DFT results

* YAl2GaN4 in I4/mmm: PBEsol electron effective mass m* 0.22 mₑ
* WNb₃C₄ in Pm3̄m: revPBE calculated band gap Eg 0.00 eV
* Ge₅C₇ in Cm, -2.25% biaxial strain in the (010) plane: r²SCAN DOS within ~0.4 eV of EF 0.115 states/eV per atom, strain energy per atom 5.743 meV per atom, mean biaxial stress (tension positive) -4.813 GPa
* In2GaAs3 in Imm2, +6.75% shear strain between [001] and [100]: PBE (remark: without LO-TO splitting) highest optical phonon frequency at Γ 236 cm-1
* Ba2FeTeO6 in P4/mmm, P4/mmm order with 33% unlike pairs: BLYP+U net magnetic moment μ 0.47 μB/atom
* c-HfO₂: PBE0@PBE calculated minimum vertical band gap 6.328 eV [experiment: HfO2 (monoclinic, P21/c): smallest direct gap = 5.61 eV (powder, 300 K, diffuse reflectance)]
* BN in P6̄m2, +1.5% biaxial strain in the (0001) plane: vdW-DF (remark: doubtful) harmonic mean of the directional hole effective masses 1.013 mₑ
* Ti3VC2N2 in Cm, -2.4% biaxial strain in the (001) plane: optB88-vdW calculated band gap Eg 0.00 eV
* Mg3Zn4S3Se4 in Imm2, -1.5% biaxial strain in the (001) plane: PBEsol longest Mg–neighbour distance in the first coordination sphere 2.535 angstrom, strain perpendicular to the (001) plane 1.900 %
* PbSe in P6₃/mmc: LDA DOS within ~0.2 eV of EF 0.042 states/eV per atom
* MoC in P63/mmc: PBEsol density ρ 7.615 g/cc, ⟨dNN⟩ 2.057 angstrom, lattice constant a 3.562 angstrom, cell parameter along the c axis 4.285 angstrom, Mo-site bond length averaged over the 4 nearest neighbours 2.078 angstrom [experiment: MoC (phase not stated): density = 9.15 g/cm³ (298 K)]
* VMoN2 in R-3m: PBE (remark: doubtful) calculated band gap Eg 0.00 eV
* ZrSiGe in F222: PBEsol mean atomic volume 16.9 A^3/atom
* alpha-Zr, -3% biaxial strain in the (10-10) plane: PBE (remark: doubtful) average band velocity magnitude at EF 2.877 10⁵ m/s
* Nb₂ScYO₈ in P1, -0.5% uniaxial strain along [010]: PBE lattice constant a 5.153 angstrom, b 5.124 angstrom, cell parameter along the c axis 5.382 angstrom, density ρ 5.288 g/cc, ⟨dNN⟩ 2.013 angstrom, smallest first-neighbour distance of yttrium 2.198 angstrom
* NbSnS4 in P2/m: PBE+D3(BJ) density ρ 4.454 g/cc, ⟨dNN⟩ 2.494 angstrom, lattice constant a 5.602 angstrom, b 3.510 angstrom, cell parameter along the c axis 6.444 angstrom, lattice parameter β (conventional cell) 90.63 deg